First-principles data

formula & symmetry & system & method & remark & result & experiment \\
\hline
ScZrP & P4/nmm, tetragonal & in the ScTiP lattice & DFT-r2SCAN & - & DOS near E$_F$ (about ±0.2 eV) 0.727 states/eV per atom; polarization-averaged intraband plasma energy 3.832 eV; in-plane Drude plasma frequency 4.199 eV; c-axis unscreened plasma energy 2.965 eV; directionally averaged resistivity–mean free path product 12.71 10⁻¹⁶ Ω m²; product of resistivity and electron mean free path in the ab plane 10.84 10⁻¹⁶ Ω m² & - \\
HfTiTe$_4$ & P2/m, monoclinic & external pressure of 1.5 GPa & rVV10 & - & softest optical mode frequency at q = 0 (negative if unstable) 69.85 cm-1 & - \\
K$_4$NiSb$_2$S$_8$ & P$\bar{1}$, triclinic & - & HISS+SOC & - & calculated direct band gap 3.507 eV; hole effective mass (harmonic mean over directions) 2.188 m₀ & - \\
MgCd$_5$S$_3$Se$_3$ & P3m1, trigonal & - & DFT-r2SCAN & - & density 4.775 g/cc; mean distance to the closest neighbouring atom 2.562 Å; lattice parameter along the a axis 4.225 Å; cell parameter along the c axis 20.68 Å; average distance from the Cd site to its 4 nearest neighbors 2.599 Å & - \\
LiScNiSi & F$\bar{4}$3m, cubic & (001) biaxial strain, ε$_∥$ = +2.4%, ε$_⊥$ = 0 & DFT-HSE06 & without LO-TO splitting & ω$_{max}$(Γ) 438 cm-1 & - \\
Ba$_3$Sc$_4$O$_9$ & R$\bar{3}$, rhombohedral & +3% (11$\bar{2}$0) biaxial strain & DFT-PBEsol & - & calculated direct band gap 3.458 eV & - \\
Ge$_5$SSe$_3$Te & R3m, rhombohedral & (0001) biaxial strain, ε$_∥$ = +1%, ε$_⊥$ = 0 & r2SCAN+SOC & - & calculated direct band gap 0.776 eV & - \\
MgCd$_3$Te$_4$ & I$\bar{4}$2m, tetragonal & - & DFT-HSE06 & - & calculated direct band gap 1.939 eV & - \\
TiAg & P$\bar{6}$m2, hexagonal & superlattice period 3 + 3 & rMS-RPBEl & - & average volume per atom 17.4 Å³ per atom & TiAg (P4/mmm): volume 17.17 Å³/atom (diffraction) \\
V2TaCrNb2C6 & C2 & - & DFT-PBEsol & not the ground state & DOS near E$_F$ (about ±0.4 eV) 0.544 states/eV per atom; spin polarization near the Fermi level 10.54 %; max. Γ phonon freq. (computed cell) 753.2 cm-1; largest atomic spin magnetic moment 1.124 μ_B & - \\
Cd$_2$Zn$_3$S$_2$Te$_3$ & R3m, rhombohedral & +1.6% (0001) biaxial strain & DFT-HSE06 & without LO-TO splitting & ω$_{max}$(Γ) 310 cm-1 & - \\
In3Al2N4As & R3m & -2% biaxial strain in the (10-10) plane & DFT-HSE06 & - & average volume per atom 15.2 Å³ per atom & - \\